Calculated properties

ordered AlP0.6As0.2Sb0.2 (R3m, #160) / DFT-PBEsol (remark: doubtful: the gap is so narrow that the bands may be crossed or inverted) / calculated band gap: 0.03 eV
ordered Na0.5Li0.5AlO2 (R-3m, #166), 1 + 1 superlattice / DFT-r2SCAN / density: 3.547 g/cm³ / mean distance to the nearest neighbour: 1.993 Å / lattice constant a: 2.829 Å / lattice constant c: 29.96 Å / mean distance from Li to its 6 nearest neighbours: 2.113 Å / mean distance from Na to its 6 nearest neighbours: 2.313 Å
BaMo2O4 (Imma, #74) / DFT-PBEsol / bulk modulus: 129 GPa
MgHg2ZnTe4 (P-4m2) / DFT (LDA) (remark: without LO-TO splitting) / top optical phonon: 276 cm-1
YCuMnGe2 (I-4m2), +1.5% uniaxial strain along [110] / DFT-r2SCAN / lattice constant a: 4.077 Å / lattice constant c: 10.57 Å / density: 6.670 g/cm³ / mean distance to the nearest neighbour: 2.601 Å / shortest distance from Y to its first shell of neighbours: 3.115 Å / longest distance from Y to its first shell of neighbours: 3.337 Å
In2Se5 (I4/m) / vdW-DF-cx / energy of formation: -0.32 eV/atom
BaYSb (P4/nmm) / DFT-r2SCAN / bulk modulus: 28 GPa
Ag2Si (Immm, #71) / DFT-r2SCAN / density of states within about 0.2 eV of the Fermi level: 0.264 states/eV per atom / mean Fermi velocity: 9.562 10⁵ m/s
ordered Mg0.5Cd0.5Se0.25S0.75 (Pmm2, #25) / DFT (LDA) / calculated band gap: 0.65 eV
Fe3CoNi (Cmcm, #63) / DFT-PBEsol / density of states within about 0.4 eV of the Fermi level: 1.139 states/eV per atom / spin polarisation near the Fermi level: -34.74 % / shear modulus (Hill average): 65.64 GPa / Young's modulus (Hill average): 177.5 GPa / highest zone-centre vibration of the computed cell: 320.4 cm⁻¹ / largest spin moment on one atom: 2.561 μB
CdGaAlSSe3 (P1, #1) / DFT-PBEsol / static permittivity: 9.7
PdSi (P4/nmm, #129) / TM / density of states within about 0.4 eV of the Fermi level: 0.270 states/eV per atom
TaTi2N3 (P31m, #157) / DFT-r2SCAN / calculated band gap: 0.00 eV
Ta3Ge5As (C2) / PET-OMat-S (machine-learned potential) / transverse speed of sound in a polycrystal: 2.758 km/s / elastic Debye temperature: 358.2 K
GaAl2P3 (C222, #21) / PET-OMAD-S (machine-learned potential) (remark: without LO-TO splitting) / top optical phonon: 438 cm-1
BiSeBr (P21/m), on the lattice of BiTeBr / r2SCAN+D3(BJ) (remark: without LO-TO splitting) / top optical phonon: 175 cm-1; vs measured: BiSeBr (Pnma): highest zone-centre phonon = 180 cm⁻¹ (film, Raman)
In2B3AsBi4 (R3m, #160) / DFT-r2SCAN / calculated band gap: 0.00 eV
CaO2 (Pna21) / DFT-PBEsol / static permittivity: 9.6
Li4SO3H4 (Pm, #6) / DFT-HSE06 / highest zone-centre vibration of the computed cell: 3783 cm⁻¹
YAlN2 (P3m1, #156) / GW (G₀W₀@PBE) / calculated smallest direct gap: 3.411 eV
Zr2AuCd (P4mm, #99) / DFT-PBEsol / elastic constant C13: 102.7 GPa / elastic constant C33: 143.7 GPa / elastic constant C44: 69.81 GPa / Drude plasma energy (mean over directions): 3.567 eV / Drude plasma energy (in the basal plane): 4.052 eV / Drude plasma energy (along c): 2.307 eV
Ta2Nb2AsN3 (Pmm2), -0.8% biaxial strain in the (001) plane / MACE-MPA-0 (machine-learned potential) (remark: doubtful: it relaxed to a cell whose proportions differ from the given one's by over 8%; without LO-TO splitting) / top optical phonon: 449 cm-1
ordered W0.5Mo0.5C (Amm2, #38) / DFT-r2SCAN / phonon-limited resistivity at 300 K: 10.6 μΩ cm
delta′-NbN (P6_3/mmc, #194), -0.75% uniaxial strain along [1-100] / DFT-r2SCAN / lowest optical phonon at the zone centre (negative if imaginary): 175.2 cm⁻¹